DFT results

When LuScAs2O8 (I-4m2) (+3% shear strain between [001] and [100]) is calculated with DFT (LDA), the calculated bandgap energy is 3.70 eV.

When Na2KPO3S (Cm, #8) is calculated with DFT (PBEsol), the enthalpy of formation is -1.93 eV/atom.

When AgZn2AlSeS3 (Cm) is calculated with DFT (r2SCAN) (remark: doubtful), the orientationally averaged effective hole mass (harmonic average) is 0.572 m₀.

We ran DFT (r2SCAN) on LaYO3 (lanthanum yttriate) (P3m1, #156) ((1,1) superlattice) and found that its volume per atom is 15.0 Å³/atom.

We ran PET-MAD-S 1.6 (machine-learned potential) on Ba4SSe3 (R-3m, #166) and found that its K_0 is 41 GPa.

When AuV5 (Cmmm, #65) is calculated with PET-MAD-S 1.6 (machine-learned potential), the Voigt–Reuss–Hill shear modulus is 63.28 GPa, the Young's modulus E in the Hill approximation is 169.2 GPa, the Hill-averaged Poisson ratio is 0.337, the longitudinal acoustic velocity (polycrystalline average) is 5.343 km/s, the transverse sound velocity v_t of the polycrystalline aggregate is 2.651 km/s and the elastic-constant Debye temperature T_D is 368.6 K.

When GaIn5As3Sb3 (P3m1, #156) is calculated with DFT (r2SCAN), the volume per atom is 30.9 Å³/atom.

We ran PET-MAD-S 1.6 (machine-learned potential) on Hg7MgSSe7 (P3m1, #156) and found that its enthalpy of formation is -0.40 eV/atom.

We ran hybrid DFT (HSE06) on Ag3AuLa2 (Pmm2, #25) (under an applied pressure of 3 GPa) (remark: without LO-TO splitting) and found that its top zone-centre optical mode is 164 cm-1.

We ran hybrid DFT (HSE06) on VMoTi2N4 (P3m1, #156) (at the lattice parameters of Cr2MoVN4) and found that its density of states within about 0.2 eV of the Fermi energy is 0.432 states/eV per atom.

When wurtzite-kesterite ZnAg2SiS4 (+3% (010) biaxial strain, out-of-plane dimension fixed) is calculated with hybrid DFT (HSE06), the calculated bandgap energy is 2.69 eV. When unstrained ZnAg2SiS4 (Pc) is measured, the optical gap is 3.28 eV (at an unstated temperature, by diffuse reflectance spectroscopy).

When ZrS3 (zirconium trisulphide) (P21/m, #11) is calculated with HSE06+D3 (remark: without LO-TO splitting), the top zone-centre optical mode is 560 cm-1. As measured, it has a highest zone-centre phonon of 529 cm⁻¹ (298 K, Ag mode, Raman).